When Mg3Cd3S5Se (#25) is calculated with SevenNet-0 (machine-learned potential), the modulus of rigidity (Hill average) is 28.34 GPa, the isotropic Young's modulus in the Voigt–Reuss–Hill (VRH) scheme is 74.78 GPa, the ν (Hill average) is 0.319, the longitudinal acoustic velocity (polycrystalline average) is 4.869 km s⁻¹, the transverse wave speed cT in a polycrystalline solid is 2.509 km s⁻¹ and the θD from the mean sound velocity is 308.3 K.

When hexagonal boron nitride (starting from the P63/mmc structure) is calculated with rev-vdW-DF2, the modulus of rigidity (Hill average) is 92.92 GPa, the isotropic Young's modulus in the Voigt–Reuss–Hill (VRH) scheme is 227.8 GPa and the relative total energy (P-6m2 phase taken as zero) is 2.37 meV per atom. In experiments on it, the Young's modulus is 84 GPa (h-BN, ceramic, 298 K). In experiments on BN (cubic, F-43m), the shear modulus is 409 GPa (isotropic average).

When Al2GaInO6 (#146) is calculated with SevenNet-0 (machine-learned potential), the modulus of rigidity (Hill average) is 80.68 GPa, the isotropic Young's modulus in the Voigt–Reuss–Hill (VRH) scheme is 211.2 GPa, the elastic stiffness constant C11 is 339.0 GPa, the elastic stiffness constant C12 is 152.0 GPa, the elastic stiffness constant C13 is 101.1 GPa and the elastic stiffness constant C33 is 288.2 GPa.

When Ruddlesden-Popper strontium orthotitanate is calculated with MACE-MPA-0 (machine-learned potential), the modulus of rigidity (Hill average) is 69.58 GPa, the isotropic Young's modulus in the Voigt–Reuss–Hill (VRH) scheme is 175.0 GPa, the elastic stiffness constant C11 is 223.3 GPa, the elastic stiffness constant C12 is 62.77 GPa, the elastic stiffness constant C13 is 76.66 GPa and the elastic stiffness constant C33 is 203.3 GPa.

We ran PET-OMat-S (machine-learned potential) on VTa3B4 (#6) and found that its modulus of rigidity (Hill average) is 210.2 GPa, its isotropic Young's modulus in the Voigt–Reuss–Hill (VRH) scheme is 503.2 GPa, its ν (Hill average) is 0.197, its longitudinal acoustic velocity (polycrystalline average) is 6.770 km s⁻¹, its transverse wave speed cT in a polycrystalline solid is 4.158 km s⁻¹ and its θD from the mean sound velocity is 616.6 K.

We ran PET-OMat-S (machine-learned potential) on InSc2Y3N6 (#10) and found that its modulus of rigidity (Hill average) is 108.0 GPa, its isotropic Young's modulus in the Voigt–Reuss–Hill (VRH) scheme is 264.6 GPa, its ν (Hill average) is 0.225, its longitudinal acoustic velocity (polycrystalline average) is 7.304 km s⁻¹, its transverse wave speed cT in a polycrystalline solid is 4.351 km s⁻¹ and its θD from the mean sound velocity is 602.6 K.

We ran MACE-MPA-0 (machine-learned potential) on tungsten mononitride (WN) (#194) and found that its modulus of rigidity (Hill average) is 233.2 GPa, its isotropic Young's modulus in the Voigt–Reuss–Hill (VRH) scheme is 607.7 GPa and its total energy with respect to the WC structure type is 38.51 meV per atom. As measured, WN (phase not stated) has a Young's modulus of 390 GPa (single crystal).

We ran EAM (force field) on Ti3W4 (Fmmm) and found that its modulus of rigidity (Hill average) is 65.54 GPa and its isotropic Young's modulus in the Voigt–Reuss–Hill (VRH) scheme is 176.2 GPa.

When zinc-blende hafnium carbide is calculated with LDA, the modulus of rigidity (Hill average) is 22.85 GPa, the isotropic Young's modulus in the Voigt–Reuss–Hill (VRH) scheme is 65.66 GPa, the elastic stiffness constant C11 is 180.3 GPa, the elastic stiffness constant C12 is 170.0 GPa and the elastic stiffness constant C44 is 53.92 GPa. In the lab, HfC (Fm-3m) shows a shear modulus of 195 GPa (room-temperature experiment of Brown et al. 1966) and a Young's modulus of 464 GPa.

We ran LDA on wurtzite aluminum arsenide (constrained to the GaAs lattice) and found that its modulus of rigidity (Hill average) is 39.70 GPa, its isotropic Young's modulus in the Voigt–Reuss–Hill (VRH) scheme is 101.6 GPa, its elastic stiffness constant C11 is 135.8 GPa, its elastic stiffness constant C12 is 54.18 GPa and its elastic stiffness constant C13 is 39.08 GPa. In experiments on unstrained AlAs (F-43m), the shear modulus is 42.4 GPa and the Young's modulus is 116 GPa.

When Sn2GeSi5 (Pm) is calculated with SevenNet-l3i5 (machine-learned potential), the modulus of rigidity (Hill average) is 31.12 GPa, the isotropic Young's modulus in the Voigt–Reuss–Hill (VRH) scheme is 81.39 GPa, the ν (Hill average) is 0.308, the empirical Vickers hardness estimate is 4.699 GPa, the longitudinal acoustic velocity (polycrystalline average) is 5.386 km s⁻¹ and the transverse wave speed cT in a polycrystalline solid is 2.839 km s⁻¹.

We ran SevenNet-l3i5 (machine-learned potential) on Al (Fm-3m) and found that its modulus of rigidity (Hill average) is 17.53 GPa, its isotropic Young's modulus in the Voigt–Reuss–Hill (VRH) scheme is 48.82 GPa, its elastic stiffness constant C11 is 103.6 GPa, its elastic stiffness constant C12 is 62.04 GPa, its elastic stiffness constant C44 is 15.64 GPa and its ν (Hill average) is 0.393. As measured, it has a shear modulus of 26 GPa (bulk), a Young's modulus of 71 GPa (350 K), a C11 of 108.2 GPa (fcc), a C12 of 60.7 GPa (300 K), a C44 of 28.2 GPa (fcc, 298 K) and a Poisson's ratio of 0.34 (pure, soft).

We ran PET-OMAD-S (machine-learned potential) on ordered PtGe0.25Si0.75 (#26) and found that its modulus of rigidity (Hill average) is 60.44 GPa, its isotropic Young's modulus in the Voigt–Reuss–Hill (VRH) scheme is 163.1 GPa, its ν (Hill average) is 0.349, its longitudinal acoustic velocity (polycrystalline average) is 4.510 km s⁻¹, its transverse wave speed cT in a polycrystalline solid is 2.172 km s⁻¹ and its θD from the mean sound velocity is 293.6 K.

We ran PET-OMat-S (machine-learned potential) on L12 Tl3La and found that its modulus of rigidity (Hill average) is 18.69 GPa, its isotropic Young's modulus in the Voigt–Reuss–Hill (VRH) scheme is 49.01 GPa, its elastic stiffness constant C11 is 60.75 GPa, its elastic stiffness constant C12 is 34.57 GPa, its elastic stiffness constant C44 is 23.72 GPa and its ν (Hill average) is 0.311.

We ran SevenNet-l3i5 (machine-learned potential) on ordered CsCl0.5Br0.5 (#225) and found that its modulus of rigidity (Hill average) is 5.83 GPa, its isotropic Young's modulus in the Voigt–Reuss–Hill (VRH) scheme is 15.34 GPa, its elastic stiffness constant C11 is 28.99 GPa, its elastic stiffness constant C12 is 6.25 GPa, its elastic stiffness constant C44 is 3.60 GPa and its ν (Hill average) is 0.315.

When SnZrPb2O6 (#123) is calculated with PBEsol, the modulus of rigidity (Hill average) is 83.11 GPa, the isotropic Young's modulus in the Voigt–Reuss–Hill (VRH) scheme is 213.9 GPa, the elastic stiffness constant C11 is 277.6 GPa, the elastic stiffness constant C12 is 134.2 GPa and the elastic stiffness constant C13 is 95.39 GPa.